Calculated properties

VMnP [P4/nmm], (100) surface plane, 3.5 Å film
functional: revPBE
remark: doubtful
computed band-gap energy: 0.00 eV

BST 50/50 [I4mm], As_{O} defect (5-fold site), 4.17% As
functional: DFT (LDA)
computed widest gap in the density of states around E_F: 0.292 eV
computed energy gap between occupied and unoccupied states: 0.292 eV
expt.: Ba0.5Sr0.5TiO3 (alloy, Pm-3m): optical gap = 3.2 eV (film, spin-coated at 8000 rpm on Si(100), annealed 850 C, reflectance Tauc plot)

Pd [Fm-3m], (111) surface, 8.9 Å film
functional: RPBE
remark: doubtful: it includes the strain energy of another functional's geometry
surface energy: 1.04 J m-2
expt.: Pd (fcc, Fm-3m): mean surface energy = 2.1 J/m²

1T-tantalum disulphide [P3̄m1], freestanding sheet, 3 layers
functional: rev-vdW-DF2
D(E) averaged from about 0.2 eV below to about 0.2 eV above E_F: 0.493 states/eV per atom

ZrTiGe2 [Pmma], neutral Ti vacancy, 32-atom cell, from the pure elements
functional: DFT-PBEsol
ΔE_f: 1.86 eV

KO₃Cl phase II, (112̄0) surface plane, 5.7 Å film
functional: DFT-r2SCAN
avg. NN distance r_NN: 1.736 angstrom
z_max − z_min of the slab's atomic positions: 4.742 angstrom
minimum interatomic distance: 1.487 angstrom

AlIn₂GaN₄ [Cm]
functional: DFT-PBEsol
remark: doubtful: it includes the strain energy of another functional's geometry
energy of mixing ΔE_mix (reference states: In₃GaN₄ and Al₃GaN₄, both in space group Cm): 35.04 meV per atom

NbMo₃S₈ [Pmm2]
functional: GFN1-xTB (tight binding)
remark: doubtful: it relaxed to a cell whose proportions differ from the given one's by over 8%
D(E) averaged from about 0.4 eV below to about 0.4 eV above E_F: 0.307 states/eV per atom

K2PtCl6-type rubidium hexachlorotitanate(IV), (111) surface plane, 17.7 Å film
functional: SCAN
remark: doubtful: it includes the strain energy of another functional's geometry
surface energy: 0.09 J m-2

Nb₂CN [R3̄m]
functional: DFT-r2SCAN
D(E) averaged from about 0.2 eV below to about 0.2 eV above E_F: 0.288 states/eV per atom
average electron speed at the Fermi level: 7.720 10⁵ m/s

2H delafossite copper aluminum dioxide
functional: DFT-PBE
unit cell dimension a: 2.888 angstrom
c lattice constant: 11.46 angstrom
density ρ: 4.916 g cm⁻³
avg. NN distance r_NN: 1.902 angstrom
minimum interatomic distance: 1.893 angstrom
expt.: a = 2.863, c = 11.314 Å; CuAlO2 (delafossite, R-3m): density = 5.06 g/cm³

Rh2O3(II)-type aluminum(III) oxide, (100) surface plane, 7.1 Å film
functional: DFT-PBE
ionization energy: 6.08 eV

TiNbO₄ [Pnc2], (010) surface plane, 4.7 Å film
functional: DFT-r2SCAN
remark: doubtful: it includes the strain energy of another functional's geometry
surface energy: 1.54 J m-2

Y3Pd4 [R-3], Ni substituting for Pd (site 2 of 3), 1 in 16
functional: DFT-r2SCAN
unit cell dimension a: 13.20 angstrom
c lattice constant: 5.694 angstrom
doped-site bond distance d_avg, averaged over the 8 nearest neighbours: 2.880 angstrom
per-atom volume change ΔV/V_0: -0.562 %

IrPtGeSi [P2₁/m], (010) surface plane, 3.7 Å film
functional: PET-OMat-S (machine-learned potential)
surface energy: 1.07 J m-2

Bi₂Sb₂SSe₅ [Pm]
functional: PET-OMAD-S+D3(BJ) (machine-learned potential)
bulk modulus: 45 GPa